First-principles data

compound  space group  expt.  theory  mean atomic volume [Å³/atom]
RbInS2  I4/mcm  RbInS2 (C2/c): volume = 29.33 Å³/atom (diffraction)  r2SCAN+rVV10  27